First-principles data

Q: What does HSE06+BSE give for BaMg2O3 (space group Immm) (biaxially strained by -1.5% in the (010) plane)?
A: The binding energy E_bind of the lowest momentum-direct exciton is 0.546 eV and the refractive index at λ = 589 nm from the Bethe–Salpeter equation is 2.013.

Q: What does DFT (LDA) give for Ta3Te (space group Pm-3n) (remark: without LO-TO splitting)?
A: The highest Γ-point phonon frequency is 231 cm-1.

Q: What does DFT (PBEsol) give for C3Ti2Zr2 (space group R-3m)?
A: The V/N is 13.0 Å3/atom.

Q: What does DFT (r2SCAN) give for AgIn3Sb2Te2 (space group P-4m2)?
A: The formation energy per atom is -0.30 eV per atom.

Q: What does LC-ωPBE+SOC give for ordered Cs2CdSn0.5Si0.5 (space group Amm2)?
A: The Debye temperature from elastic wave velocities is 109.7 K.

Q: What does MACE-MPA-0 (machine-learned potential) give for HgNaS4Sb (space group I-4)?
A: The V/N is 30.9 Å3/atom.

Task: estimate the PET-OMAD-S (machine-learned potential) result for La2SiZn (space group Amm2).
Answer: V/N 25.5 Å3/atom

Q: What does DFT (r2SCAN) give for AsKOSr2 (space group P4/mmm)?
A: The electron band mass is 0.20 m_0.

Q: What does DFT (r2SCAN) give for ordered GeS0.4Se0.4Te0.2 (space group R3m)?
A: The electron band mass is 0.26 m_0.

Q: What does r²SCAN+rVV10 give for CoReRhSi (space group F-43m) (remark: doubtful: it includes the strain energy of another functional's geometry)?
A: The formation energy per atom is 0.11 eV per atom.

Q: What does DFT (PBEsol) give for Sr3Sc4O9 (space group R-3)?
A: The Debye temperature from elastic wave velocities is 535.0 K.

Task: estimate the DFT (PBEsol) result for Cd2InNaSe4 (space group I-42m).
Answer: formation energy per atom -0.66 eV per atom

Q: What does SevenNet-l3i5 (machine-learned potential) give for AlNbO6PbSr (space group F-43m)?
A: The V/N is 12.4 Å3/atom.

Task: estimate the DFT (r2SCAN) result for AgCdHfPd (space group F-43m).
Answer: computed VBM–CBM gap 0.00 eV

Q: What does DFT (LDA) give for S2Sb3 (space group R-3m)?
A: The density of states within about 0.2 eV of the Fermi energy is 0.598 states/eV per atom.

Task: estimate the mBEEF result for K2NaP (space group F-43m).
Answer: computed direct gap Eg,dir 1.756 eV

As measured, unstrained MoP (P-6m2) has a density of 7.34 g/cm³. As measured, unstrained MoP (WC type, P-6m2) has a = 3.23, c = 3.2 Å.
Task: estimate the DFT (r2SCAN) result for WC-type MoP (biaxially strained by +0.5% in the (0001) plane).
Answer: unit cell dimension a 3.252 Å, cell parameter along the c axis 3.171 Å, ρ 7.257 g/cc, ⟨dNN⟩ 2.457 Å, minimum first-shell distance around P 2.457 Å and longest center-to-vertex distance in the P coordination polyhedron 2.457 Å

Task: estimate the M05-2X result for Mg3STe2 (space group Cc) (biaxially strained by +1.5% in the (001) plane).
Answer: computed VBM–CBM gap 5.02 eV

Task: estimate the v2-sregTM result for Ba2NiPdO6 (space group P3m1) (remark: doubtful).
Answer: hole conductivity effective mass (directional harmonic mean) 2.211 m_0

Task: estimate the HSE06+D3(BJ) result for CSe2TaV (space group P3m1) (remark: without LO-TO splitting).
Answer: highest Γ-point phonon frequency 630 cm-1

Q: What does DFT (r2SCAN) give for AsSr4 (space group Pm-3m) (lattice fixed to that of Ba4As) (remark: doubtful)?
A: The EPC constant λ is 0.423 and the electronic mean free path ℓ at 300 K is 2.938 nm.

Q: What does vdW-DF2 give for D022 InPd3 (under an applied pressure of 7.5 GPa)?
A: The V/N is 17.1 Å3/atom.

Task: estimate the N12 result for Zr2NiS4 (space group Cm).
Answer: formation energy per atom -1.33 eV per atom

Q: What does DFT (r2SCAN) give for AuIn2Pd3 (space group Amm2)?
A: The resistivity ρ at 300 K is 10.0 μΩ cm.

Experiment gives unstrained Ba2O4Zr (I4/mmm) a volume of 17.16 Å³/atom (diffraction).
Q: What does DFT (PBEsol) give for Ruddlesden-Popper Ba2O4Zr (space group I4/mmm) (biaxially strained by -3% in the (001) plane)?
A: The V/N is 15.9 Å3/atom.

When unstrained FeLaO3 (orthorhombic perovskite, Pnma) is measured, the saturation moment per atom is 0.0088 μB (single crystal, in a saturating field, weak ferromagnetic moment of canted antiferromagnet, bulk).
Task: estimate the DFT (PBEsol) result for rhombohedral FeLaO3 (space group R-3c) (biaxially strained by +1.2% in the (0001) plane).
Answer: net spin moment 0.60 μ_B/atom

Q: What does PBEsol+DMFT give for AlLiPtTi (space group F-43m) (lattice fixed to that of LiTiPtGa)?
A: The highest long-lived on-site d-electron moment in the paramagnetic (PM) phase is 0.000 μB and the max. instantaneous d moment is 1.625 μB.

Q: What does DFT (PBEsol) give for Ba3Cr2S6 (space group I4/mmm)?
A: The lowest q = 0 optical phonon frequency ν_opt (minus sign if imaginary) is 45.09 cm-1.

Q: What does DFT (PBEsol) give for Cd4SnTe5 (space group R3m)?
A: The electron band mass is 0.14 m_0.

Task: estimate the DFT (r2SCAN) result for CdGa2O4 (space group Fd-3m) (lattice fixed to that of ZnGa2O4).
Answer: lowest q = 0 optical phonon frequency ν_opt (minus sign if imaginary) 134.2 cm-1

Q: What does HISS give for Al2GaIn3Sb6 (space group Pmm2)?
A: The computed direct gap Eg,dir is 1.298 eV and the hole conductivity effective mass (directional harmonic mean) is 0.139 m_0.

Q: What does DFT (PBEsol) give for Al5C3N (space group P63mc) (+1% [11-20] uniaxial strain)?
A: The lowest q = 0 optical phonon frequency ν_opt (minus sign if imaginary) is 80.39 cm-1, the average high-frequency dielectric constant is 7.292 and the orientationally averaged refractive index in the long-wavelength limit is 2.700.